DFT results

When Al substituting for Ta in M-YTaO4 (C2/c) (1 in 4) is calculated with hybrid DFT (HSE06), the calculated maximum bandgap in the neighbourhood of the Fermi energy is 3.728 eV, the calculated occupied-unoccupied gap is 1.855 eV, the total spin magnetic moment of the cell is 2 μB and the maximum local spin moment is 0.739 μB. As measured, undoped YTaO4 (C2/c) has an optical gap of 5.0 eV (single crystal, absorption edge from Tauc plots of polarized transmittance). We ran DD-RSH-CAM on InAlP2 (Pmm2) and found that its calculated maximum bandgap in the neighbourhood of the Fermi energy is 2.437 eV and its calculated occupied-unoccupied gap is 2.437 eV. When In0.5Al0.5P (zincblende random alloy, F-43m) is measured, the smallest direct gap is 2.6 eV (film, low-temperature optical absorption). We ran optB88-vdW on RbZn2BO3Cl2 (R32) and found that its calculated maximum bandgap in the neighbourhood of the Fermi energy is 3.991 eV and its calculated occupied-unoccupied gap is 3.991 eV. As measured, it has an optical gap of 6.25 eV (UV absorption edge). When a neutral Ar interstitial defect in SrCa8Sb6 (R-3, No. 148) (30-atom cell) is calculated with DD-RSH-CAM, the calculated maximum bandgap in the neighbourhood of the Fermi energy is 1.681 eV and the calculated occupied-unoccupied gap is 1.681 eV. When a Zn substitutional on Cu (site 1 of 3) in Cu3Mo2O9 (P-1, No. 2) (1 in 6) is calculated with hybrid DFT (HSE06) (remark: doubtful), the calculated maximum bandgap in the neighbourhood of the Fermi energy is 3.288 eV, the calculated occupied-unoccupied gap is 3.288 eV, the total spin magnetic moment of the cell is 3 μB and the maximum local spin moment is 0.733 μB. We ran TASK on InAl4As4Sb (R3m, No. 160) and found that its calculated maximum bandgap in the neighbourhood of the Fermi energy is 1.753 eV and its calculated occupied-unoccupied gap is 1.753 eV. When S substituting for P (site 4 of 6) in In6AlP6As (P1) (1 in 12) is calculated with r2SCAN+rVV10, the calculated maximum bandgap in the neighbourhood of the Fermi energy is 1.029 eV and the calculated occupied-unoccupied gap is 0.000 eV. We ran DFT (r2SCAN) on an As substitutional on Ge in SiGe (Pnnm, No. 58) (1 in 16) and found that its calculated maximum bandgap in the neighbourhood of the Fermi energy is 0.665 eV and its calculated occupied-unoccupied gap is 0.000 eV. In the lab, Si0.5Ge0.5 (alloy, amorphous) shows an optical gap of 1.43 eV (film, hydrogenated a-Si,Ge:H, about 50 at.% Ge, magnetron sputtered, Tauc plot). We ran WC on a neutral O vacancy (site 1 of 6) in Zr3HfO8 (Pmm2, No. 25) (24-atom cell) and found that its calculated maximum bandgap in the neighbourhood of the Fermi energy is 2.588 eV and its calculated occupied-unoccupied gap is 0.843 eV. We ran DD-r2SCANH on Fe substituting for Si in beta-cristobalite SiO2 (I-42d) (1 in 8) (remark: doubtful) and found that its calculated maximum bandgap in the neighbourhood of the Fermi energy is 4.232 eV. In the lab, undoped SiO2 (amorphous, fused silica) shows a band gap of 9.0 eV (298 K). When a neutral Se vacancy (site 5 of 8) in MgZnSe2 (Cm, No. 8) (32-atom cell) is calculated with DFT-PBEsol, the calculated maximum bandgap in the neighbourhood of the Fermi energy is 1.821 eV and the calculated occupied-unoccupied gap is 1.821 eV. When layered LiRhO2 (R-3m, No. 166) is calculated with GW (G0W0@r2SCAN), the calculated maximum bandgap in the neighbourhood of the Fermi energy is 3.002 eV and the calculated occupied-unoccupied gap is 3.002 eV.